First-principles data

| Compound | Space group | System | lab value | Functional | Result |
|---|---|---|---|---|---|
| NbZrCN | P4/mmm, #123 | uniaxially strained by -1.5% along [001] | - | DFT-PBEsol | N(E) within ~0.2 eV of EF 0.355 states/eV per atom; average Fermi velocity 7.926 10⁵ m/s; energy difference ΔE with respect to the unstrained lattice 5.903 meV/atom; axial stress under uniaxial loading (tensile positive) -10.87 GPa |
| NiCoF6 | P42nm, #102 | - | - | PBE+U | net magnetic moment μ 0.38 Bohr magnetons per atom |
| α-Si3N4 | P31c, #159 | - | volume = 10.49 Å³/atom (diffraction) | GFN1-xTB (tight binding) | average volume per atom 11.4 Å³/atom |
| NbTiHfN3 | P3m1, #156 | - | - | WC | enthalpy of formation -1.90 eV per atom |
| MoHfN2 | P-6m2, #187 | - | - | DFT-PBE | average volume per atom 10.9 Å³/atom |
| InAgEu6 | P-6m2, #187 | - | - | DFT-PBEsol | theoretical density 7.723 g/cm^3; mean NN distance 3.397 Å; lattice parameter along the a axis 7.076 Å; c lattice constant 5.626 Å; average Ag-site bond length (12 nearest neighbors) 3.483 Å |
| RuTiSrBaO6 | P4mm, #99 | -2.25% biaxial strain in (110), no Poisson relaxation | - | DFT-PBE | N(E) within ~0.2 eV of EF 0.368 states/eV per atom; ⟨σ∥⟩ (tension positive) -10.01 GPa |
| ordered InAs0.5Sb0.5 | P-4m2, #115 | - | - | DFT-PBEsol | average volume per atom 31.1 Å³/atom |